CClF₃ (#36), under 4 GPa pressure by r²SCAN+D3(BJ)-ATM -> cell volume per atom 12.7 Å3/atom
intermetallic Mg₂Sc₂Cd₃Zn (#115) by r²SCAN+SOC -> cell volume per atom 20.1 Å3/atom
Nb₂AsP (#7) by r2SCAN -> cell volume per atom 16.8 Å3/atom
LaPdZn₂Si (lanthanum palladium zinc silicide) (#107) by MACE-MPA-0 (machine-learned potential) -> cell volume per atom 19.2 Å3/atom
YPd₂Ge₂ (yttrium palladium germanide) (#139) by r2SCAN -> cell volume per atom 18.2 Å3/atom
Sr₂CaBN₃ (#123) by rSCAN -> cell volume per atom 16.5 Å3/atom
Ta₂Si (tantalum silicide) (#140), (001)-plane biaxial strain: +3% by HSE06 -> cell volume per atom 16.6 Å3/atom
CdHg₃ZnS₅ (cadmium mercury zinc sulfide) (#160) by HSE12s+SOC -> cell volume per atom 24.4 Å3/atom
intermetallic TaMnIrAl (#216) by r2SCAN -> cell volume per atom 14.0 Å3/atom
IrIn6 (P4/mmm), +3% biaxial strain in the (110) plane by r2SCAN -> cell volume per atom 24.7 Å3/atom
ZnCN2 (I-4m2) by r2SCAN -> cell volume per atom 13.0 Å3/atom; vs experiment: ZnCN2 (I-42d): volume 13.16 Å³/atom (293 K, diffraction)
K₄Br₃Cl (#44) by PET-OMAD-S+D3(BJ) (machine-learned potential) -> cell volume per atom 39.7 Å3/atom
S (Cmme) by rVV10 (remark: doubtful: it relaxed to a cell whose proportions differ from the given one's by over 8%) -> cell volume per atom 24.5 Å3/atom; vs experiment: S (Fddd): volume 26.15 Å³/atom (293 K, diffraction)
Na3Cl2Br (P-3m1) by r2SCAN -> cell volume per atom 23.2 Å3/atom
intermetallic TiV₂Ru (#216), under 3 GPa pressure by HISS -> cell volume per atom 13.3 Å3/atom
zincblende InSb, under 3 GPa pressure by PBEsol -> cell volume per atom 32.6 Å3/atom; vs experiment: InSb (F-43m) at ambient pressure: volume 34.12 Å³/atom (diffraction)
intermetallic LaAg₂Al₂ (#139), under 1.5 GPa pressure by OFR2 -> cell volume per atom 20.6 Å3/atom
BeHg₄Se₅ (beryllium mercury selenide) (#82) by r²SCAN+SOC -> cell volume per atom 26.2 Å3/atom
Ga₂AlPAs₂ (#119) by PET-MAD-S 1.6 (machine-learned potential) -> cell volume per atom 22.0 Å3/atom
cubic perovskite CaFeO3 (Pm-3m) by r²SCAN+rVV10 -> cell volume per atom 10.4 Å3/atom
intermetallic Ba₃Sr₃Zn₂ (#71) by PBEsol -> cell volume per atom 41.9 Å3/atom
intermetallic W₂Co₆AlCu₃ (#107) by HSE12s (remark: doubtful: the cell isn't fully relaxed) -> cell volume per atom 13.1 Å3/atom
GaPOSe₃ (#1) by r2SCAN -> cell volume per atom 24.3 Å3/atom
TaW (Fd-3m) by LDA -> cell volume per atom 16.1 Å3/atom